Simulation summary

formula & space group & system & theory & result & experimental value \\
\hline
monoclinic Ag$_2$CdS$_2$Se$_2$Si & C2 & uniaxially strained by -0.8% along [010] & HSE06 & unit cell dimension a 13.15 Å; lattice parameter b 5.645 Å; unit-cell edge length c 5.715 Å; ρ$_{calc}$ 4.995 g/cm^3; average nearest-neighbor distance 2.333 Å; shortest Cd–X distance (X in the first shell) 2.590 Å & - \\
orthorhombic LaO$_6$Sc$_3$ & Imm2 & -0.5% equibiaxial strain in (010) & r²SCAN & unit cell dimension a 5.684 Å; lattice parameter b 8.050 Å; unit-cell edge length c 5.472 Å; ρ$_{calc}$ 4.905 g/cm^3; average nearest-neighbor distance 2.088 Å; shortest O–X distance (X in the first shell) 2.067 Å & - \\
O$_4$SiZn$_2$-V & - & - & HSE06 & unit cell dimension a 5.752 Å; lattice parameter b 11.53 Å; unit-cell edge length c 8.433 Å; ρ$_{calc}$ 5.295 g/cm^3; average nearest-neighbor distance 1.791 Å; shortest Si–X distance (X in the first shell) 1.635 Å & a = 5.74, b = 11.507, c = 8.396 Å (diffraction, on the paper's own axes), density = 5.34 g/cm³ (beta (modified spinel)) \\
monoclinic N$_6$Zn & C2 & - & HSE06 & unit cell dimension a 11.17 Å; lattice parameter b 5.748 Å; unit-cell edge length c 7.230 Å; ρ$_{calc}$ 2.379 g/cm^3; average nearest-neighbor distance 1.281 Å; cell angle beta (conventional cell) 116.0 deg & - \\